Computed values

1. WP2 [C2/m], -2.4% uniaxial strain along [001]: PET-MAD-S 1.6 (machine-learned potential) energy relative to the unstrained cell 8.244 meV/atom, uniaxial stress, positive in tension -7.090 GPa
2. Ag3CuIn4 [Pmm2, no. 25], under biaxial strain of -0.75% in the (001) plane: PET-OMat-S (machine-learned potential) volume 21 Å³/atom
3. Mo3Ta5 [R32, no. 155]: EAM (force field) volume 17 Å³/atom
4. In2N4ScY [Pmmm, no. 47], +2% strain applied along the [001] axis: PET-MAD-S 1.6 (machine-learned potential) volume 13 Å³/atom
5. CaNa2O4Si [I-42m, no. 121]: r²SCAN mean electron mass 0.47 m_e
6. Ba2O6TiV [P4/mmm, no. 123], +2% strain applied along the [001] axis: r²SCAN mean transverse strain -0.566 %
7. LaBiAl2O6 [P42/mcm]: PBEsol hole mass (harmonic mean over directions) 1.030 m_e, energy relative to the I-42m order 2.329 meV/atom
8. Se2V [P-3m1, no. 164], under biaxial strain of +0.75% in the (0001) plane: PBE+D3(BJ) volume 19 Å³/atom
9. CoCuSi2 [Pmn2_1, no. 31]: PET-OMat-S (machine-learned potential) (remark: doubtful: it relaxed to a cell whose proportions differ from the given one's by over 8%) volume 13 Å³/atom
10. InN3Sc2 [C2/m, no. 12], under biaxial strain of +2.4% in the (001) plane: PBE lattice constant a 17.16 Å, lattice constant b 3.318 Å, lattice constant c 5.558 Å, density 5.525 g/cm³, mean distance to the nearest neighbour 2.240 Å, shortest distance from In to its first shell of neighbours 2.283 Å
11. ordered SrHf0.5Zr0.5O3 [P4/mmm, no. 123]: r²SCAN volume 14 Å³/atom
12. Zn2Al2O5 [P63/mmc]: SevenNet-0 (machine-learned potential) energy of formation -2.3 eV/atom
13. BiOS2Sc [P4/nmm, no. 129]: PBE hole mass (harmonic mean over directions) 0.169 m_e
14. Hf2SSe5Zr [P3m1, no. 156], +1.5% biaxial strain parallel to (0001), zero out-of-plane strain: PBE+D3(BJ) mean distance to the nearest neighbour 2.656 Å, shortest distance from Se to its first shell of neighbours 2.677 Å, longest distance from Se to its first shell of neighbours 2.709 Å
15. PW [F-43m, no. 216]: PBE volume 20 Å³/atom; vs lab value: PW (Pnma): volume = 14.39 Å³/atom (diffraction)
16. N4PbSi2 [P2_1/m, no. 11]: PBEsol elastic Debye temperature 407.4 K
17. CoPdAgIn [F-43m], at 4 GPa: PBEsol density of states at the Fermi level 1.662 states/eV per atom, mean Fermi velocity 1.737 10⁵ m/s, spin polarisation near the Fermi level -78.77 %, largest spin moment on one atom 1.559 μB
18. AlCMn3 [Pm-3m, no. 221], nonmagnetic calculation: PBEsol density of states within about 0.4 eV of the Fermi level 1.552 states/eV per atom
19. Ba3Hf2O9Zr [P-3m1, no. 164]: PBE mean electron mass 0.47 m_e
20. AlMo2TaW4 [P4/mmm, no. 123]: MACE-MPA-0 (machine-learned potential) (remark: without LO-TO splitting) top optical phonon 305 cm-1
21. beta-Ge3N4 [P6_3/m, no. 176], under biaxial strain of +3% in the (0001) plane: PBE (remark: without LO-TO splitting) top optical phonon 812 cm-1; vs lab value: unstrained Ge3N4 (Fd-3m): highest zone-centre phonon = 856 cm⁻¹ (powder, Raman spectroscopy)
22. Ga2NSb [P3m1, no. 156]: PBEsol density 6.380 g/cm³, mean distance to the nearest neighbour 2.243 Å, lattice constant a 3.158 Å, lattice constant c 24.88 Å, mean distance from the Sb site to its 4 nearest neighbours 3.066 Å
23. PtSiV6 [Pm-3, no. 200], under biaxial strain of -1.5% in the (001) plane: PET-OMat-S (machine-learned potential) (remark: without LO-TO splitting) top optical phonon 344 cm-1
24. ordered Cu2Sn0.5Si0.5O4 [F-43m, no. 216]: SevenNet-l3i5 (machine-learned potential) elastic constant C11 -21.51 GPa, elastic constant C12 243.4 GPa, elastic constant C44 40.40 GPa